{"compound": "tetragonal GeSi3", "space_group": "P-4m2, tetragonal", "system": "+2% biaxial strain parallel to (100)", "method": "PBEsol", "lowest q = 0 optical phonon frequency ν_opt (minus sign if imaginary) [1/cm]": 121.8}
{"compound": "trigonal SnSi2Ge3", "space_group": "P3m1, trigonal", "system": "uniaxial ε_[0001] = +1%, ε_⊥ = 0", "method": "SevenNet-l3i5 (machine-learned potential)", "lowest q = 0 optical phonon frequency ν_opt (minus sign if imaginary) [1/cm]": 53.20}
{"compound": "trigonal GaAlAs2 (gallium aluminum arsenide)", "space_group": "P3m1, trigonal", "method": "PET-MAD-S 1.6 (machine-learned potential)", "lowest q = 0 optical phonon frequency ν_opt (minus sign if imaginary) [1/cm]": 55.12}
{"compound": "tetragonal HfGeZr2Se8", "space_group": "P-42m, tetragonal", "method": "SevenNet-l3i5 (machine-learned potential)", "lowest q = 0 optical phonon frequency ν_opt (minus sign if imaginary) [1/cm]": 64.59}
{"compound": "orthorhombic RbLuSeTe", "space_group": "Pmm2, orthorhombic", "method": "PET-OMat-S (machine-learned potential)", "lowest q = 0 optical phonon frequency ν_opt (minus sign if imaginary) [1/cm]": 24.88}
{"compound": "PbO", "system": "sheet", "method": "PBEsol", "lowest q = 0 optical phonon frequency ν_opt (minus sign if imaginary) [1/cm]": 55.53}
{"compound": "GeSi2", "space_group": "Imm2", "system": "+1.6% biaxial strain in the (001) plane, other dimensions held", "method": "PET-OMAD-S (machine-learned potential)", "lowest q = 0 optical phonon frequency ν_opt (minus sign if imaginary) [1/cm]": 101.3}
{"compound": "tetragonal Sr2PbTiO6 (strontium lead titanium oxide)", "space_group": "P4/mmm, tetragonal", "method": "SevenNet-0 (machine-learned potential)", "lowest q = 0 optical phonon frequency ν_opt (minus sign if imaginary) [1/cm]": -250.5}
{"compound": "tetragonal Si2GeSn", "space_group": "P-4m2, tetragonal", "system": "uniaxial ε_[001] = -3%, ε_⊥ = 0", "method": "PBEsol", "lowest q = 0 optical phonon frequency ν_opt (minus sign if imaginary) [1/cm]": 61.97}
{"compound": "CdI2-type MgBr2", "method": "PBE+D3", "lowest q = 0 optical phonon frequency ν_opt (minus sign if imaginary) [1/cm]": 92.07, "orientationally averaged electronic relative permittivity ε_r,∞": 3.400, "direction-averaged n(0)": 1.844, "extraordinary minus ordinary refractive index": -0.104}
{"compound": "trigonal Ta2WN3 (tantalum tungsten nitride)", "space_group": "P3, trigonal", "method": "MACE-MPA-0 (machine-learned potential)", "lowest q = 0 optical phonon frequency ν_opt (minus sign if imaginary) [1/cm]": 63.11}
{"compound": "monoclinic CdZn5S3Se3", "space_group": "Cm, monoclinic", "method": "Stillinger-Weber (force field)", "lowest q = 0 optical phonon frequency ν_opt (minus sign if imaginary) [1/cm]": 82.98}
{"compound": "CuH", "space_group": "P63mc", "method": "PBEsol", "lowest q = 0 optical phonon frequency ν_opt (minus sign if imaginary) [1/cm]": 93.18}
{"compound": "rhombohedral MgHg4O5 (magnesium mercury oxide)", "space_group": "R3m, rhombohedral", "method": "LDA", "lowest q = 0 optical phonon frequency ν_opt (minus sign if imaginary) [1/cm]": -34.95}
{"compound": "cubic CuAlCr4S8 (copper aluminum chromium sulfide)", "space_group": "F-43m, cubic", "system": "-1.5% biaxial strain parallel to (001)", "method": "CHGNet 0.3.0 (machine-learned potential)", "lowest q = 0 optical phonon frequency ν_opt (minus sign if imaginary) [1/cm]": 83.94}
{"compound": "rock salt KF", "system": "+2% uniaxial deformation along [001]", "method": "r2SCAN+D3(BJ)-ATM", "lowest q = 0 optical phonon frequency ν_opt (minus sign if imaginary) [1/cm]": 168.3, "orientationally averaged electronic relative permittivity ε_r,∞": 1.935, "direction-averaged n(0)": 1.391, "extraordinary minus ordinary refractive index": -0.004, "measured": "unstrained KF (Fm-3m): electronic permittivity = 1.85, refractive index = 1.361 (at 589 nm, 298 K)"}
{"compound": "Cu2InGaO4", "space_group": "P-3m1", "system": "+2.4% uniaxial strain along [1-100]", "method": "MACE-MPA-0 (machine-learned potential)", "lowest q = 0 optical phonon frequency ν_opt (minus sign if imaginary) [1/cm]": 38.15}
{"compound": "trigonal YLuO3 (yttrium lutetium oxide)", "space_group": "P3m1, trigonal", "method": "SevenNet-l3i5 (machine-learned potential)", "lowest q = 0 optical phonon frequency ν_opt (minus sign if imaginary) [1/cm]": 112.3}
{"compound": "trigonal CdHgS2 (cadmium mercury sulfide)", "space_group": "P3m1, trigonal", "method": "PBE", "lowest q = 0 optical phonon frequency ν_opt (minus sign if imaginary) [1/cm]": 31.99}
{"compound": "orthorhombic SiGe", "space_group": "Pmm2, orthorhombic", "system": "+2.4% biaxial strain in (001), no Poisson relaxation", "method": "Tersoff (force field)", "lowest q = 0 optical phonon frequency ν_opt (minus sign if imaginary) [1/cm]": 125.0}
{"compound": "rhombohedral KTaO3 (potassium tantalum oxide)", "space_group": "R-3, rhombohedral", "method": "PBEsol", "lowest q = 0 optical phonon frequency ν_opt (minus sign if imaginary) [1/cm]": 94.87}
{"compound": "tetragonal Ca2TiSiO6", "space_group": "P4/mmm, tetragonal", "method": "PBE", "lowest q = 0 optical phonon frequency ν_opt (minus sign if imaginary) [1/cm]": -138.9}
{"compound": "monoclinic Mo3NbO8 (molybdenum niobium oxide)", "space_group": "P2/m, monoclinic", "method": "PET-OMat-S (machine-learned potential)", "lowest q = 0 optical phonon frequency ν_opt (minus sign if imaginary) [1/cm]": -553.5}
{"compound": "tetragonal Na3VO4 (sodium vanadium oxide)", "space_group": "I-42m, tetragonal", "system": "+2.4% biaxial strain parallel to (001)", "method": "PBEsol", "lowest q = 0 optical phonon frequency ν_opt (minus sign if imaginary) [1/cm]": 138.3, "orientationally averaged electronic relative permittivity ε_r,∞": 2.676, "direction-averaged n(0)": 1.636, "extraordinary minus ordinary refractive index": -0.009}